orthorhombic MoF₆
functional: r²SCAN+U+rVV10
volume: 13.4 Å³ per atom
experimental value: volume = 14.84 Å³/atom (diffraction)

HfMn₂Se₄ [#11]
functional: r²SCAN+rVV10
volume: 21.9 Å³ per atom

Mg2Sc2O5 [Cmcm]
functional: r²SCAN+rVV10
volume: 10.3 Å³ per atom

BiNb2O7 [Pc]
functional: r²SCAN+rVV10
volume: 12.5 Å³ per atom

IrZrYO₆ [#29]
functional: HSE06
volume: 12.3 Å³ per atom

V₂O₅ [#62]
functional: r2SCAN
volume: 12.9 Å³ per atom
experimental value: V2O5 (Pmmn): volume = 12.91 Å³/atom (diffraction)

rutile MgF₂ [#136]
functional: r²SCAN+rVV10
volume: 10.7 Å³ per atom
experimental value: volume = 10.73 Å³/atom (diffraction)

GeTa₂Te₆ [#2]
functional: r²SCAN+rVV10
volume: 28.6 Å³ per atom

Zr₂GaMn₂YN₆ [#8]
functional: HSE06
volume: 12.9 Å³ per atom

PtZr₃B₃ [#10]
functional: r2SCAN
volume: 13.6 Å³ per atom

ZnHg₂Se₂I₂ [#5]
functional: r2SCAN
volume: 33.2 Å³ per atom

In₃Y₂N₅ [#160]
functional: r2SCAN
volume: 15.4 Å³ per atom

SnGeO₄ [#13]
functional: r²SCAN+rVV10
volume: 10.4 Å³ per atom

CuTiSr [#63]
functional: r2SCAN
volume: 28.1 Å³ per atom

Cd₂Mn₄Ba₃As₄ [#139]
functional: r2SCAN
volume: 26.0 Å³ per atom

Nb₃K₂Br₉ [#12]
functional: HSEsol
volume: 29.7 Å³ per atom

Cr₅Ge [#164]
functional: r2SCAN
volume: 13.1 Å³ per atom

Ba3MoOSe4 [C2/m]
functional: r2SCAN
volume: 29.7 Å³ per atom

PtNiGeO₅ [#9]
functional: r²SCAN+U
volume: 10.3 Å³ per atom

Mo₂NiO₆ [#136]
functional: r²SCAN+U
volume: 11.0 Å³ per atom

IrHfSiTe₆ [#10]
functional: r²SCAN+rVV10
volume: 29.9 Å³ per atom

InGeO [#11]
functional: r2SCAN
volume: 20.1 Å³ per atom

CrTiNb8O7 [P4/mmm]
functional: r2SCAN
volume: 13.0 Å³ per atom

cubic antiperovskite AuRb₃O
functional: r2SCAN
volume: 33.5 Å³ per atom
experimental value: volume = 33.29 Å³/atom (diffraction)